ZrHfI₄Cl₂ (space group C2), (001)-plane biaxial strain: -1%
functional: HSE06+D3(BJ)
remark: doubtful
calculated band gap: 0.5 eV

Hg₂GeSe₄ (space group I-42m)
functional: r²SCAN
calculated band gap: 0.9 eV
experiment: Hg2GeSe4 (I-4): band gap 1.17 eV (powder, UV-vis diffuse reflectance)

Al₅CuRh₄ (space group P4/mmm), (001) plane strained biaxially by +2.4%, remaining dimensions unchanged
functional: GGA-PBEsol
calculated band gap: 0.0 eV

Lu₂S₂Te (space group Immm)
functional: v2-sregTM
calculated band gap: 1.8 eV

Mg3Sn2ZnO6 (space group P4mm), at 4.5 GPa
functional: HSE06+D3
calculated band gap: 2.4 eV

W2N3 (space group P63/mmc), at 1.5 GPa
functional: HSE03
calculated band gap: 0.0 eV

ordered In₀.₅Ga₀.₅F₃ (space group R-3)
functional: evGW@r²SCAN
calculated band gap: 9.9 eV

WLi₂S₄ (space group I-42m)
functional: HSE
calculated band gap: 2.6 eV

GeBi₃O₇ (space group C222₁)
functional: GGA-PBEsol
calculated band gap: 0.0 eV

Au₂Na₄I₅Cl (space group C2/m)
functional: HSE12
calculated band gap: 2.3 eV

Hg₃ZnTeSe₃ (space group Cm)
functional: HSE
calculated band gap: 0.2 eV

TiZrHf₆O₂ (space group P4/mmm)
functional: HSE
calculated band gap: 0.0 eV

NpLi₃O₄ (space group Fmmm)
functional: r²SCAN
remark: doubtful
calculated band gap: 0.0 eV

CuY₃Se₆ (space group P-1), uniaxial [001] strain of +2%
functional: PBEsol+DMFT
calculated band gap: 0.0 eV

NiRh₅Ir₄ (space group P4/mmm), ε = -1.5% along [001], all other strain components zero
functional: mBEEF
calculated band gap: 0.0 eV

In₂MoNaF₆ (space group I4/mmm)
functional: HSE
calculated band gap: 2.7 eV

Pb₅SrSe₆ (space group C2/m), constrained to the SrCa₅Se₆ lattice
functional: vdW-DF2
calculated band gap: 1.0 eV

Ba2Cu4Sn3Bi (space group P-4m2), -2% biaxial strain in the (100) plane
functional: HSE
calculated band gap: 0.0 eV

CCl₃F₃Ge (space group C2/m), ε = +3% along [100], all other strain components zero
functional: HSE06+D3
calculated band gap: 6.5 eV

FeRbO₆I (space group P312), at 5 GPa
functional: SCAN
calculated band gap: 1.0 eV

CCdTS (space group Fmm2)
functional: TPSSh
calculated band gap: 0.7 eV
experiment: Cu2CdSnS4 (tetragonal, I-42m): band gap 1.39 eV

ZnNiC₄N₄ (space group P4₂/mcm)
functional: r²SCAN
calculated band gap: 3.4 eV

Al₃SiCP₂N (space group Pm)
functional: MGGAC
calculated band gap: 1.3 eV

silver tetrachloroaurate (space group C2/m), uniaxial [001] strain of +1.5%
functional: HSE06+D3
calculated band gap: 1.9 eV

baddeleyite-type scandium oxyfluoride, (001)-plane biaxial strain: +2%
functional: r²SCAN
calculated band gap: 4.8 eV

cubic perovskite TlNiF3 (space group Pm-3m)
functional: TM
remark: not the ground state
calculated band gap: 1.4 eV

SnAuSc (space group Pnma)
functional: HSEsol
calculated band gap: 0.0 eV

TiP2O6F2 (space group P-3)
functional: HSE06+D3
calculated band gap: 4.7 eV

CoTeBr (space group P3m1), constrained to the RhTeBr lattice
functional: rev-vdW-DF2
calculated band gap: 0.4 eV

ordered Mg₀.₂Zn₀.₈O (space group Immm), (001) plane strained biaxially by +2%, remaining dimensions unchanged
functional: LAK
calculated band gap: 2.0 eV
experiment: Mg0.2Zn0.8O (alloy, wurtzite, P63mc): optical gap 3.75 eV (film, 300 K, nominal composition, Mg fraction 0.1725 by EDX, Tauc plot of absorption)

BaSrTl2I6 (space group R3)
functional: GGA-PBEsol
calculated band gap: 3.3 eV

Ni₂LaMgSb₂ (space group P-3m1)
functional: mBEEF
calculated band gap: 0.0 eV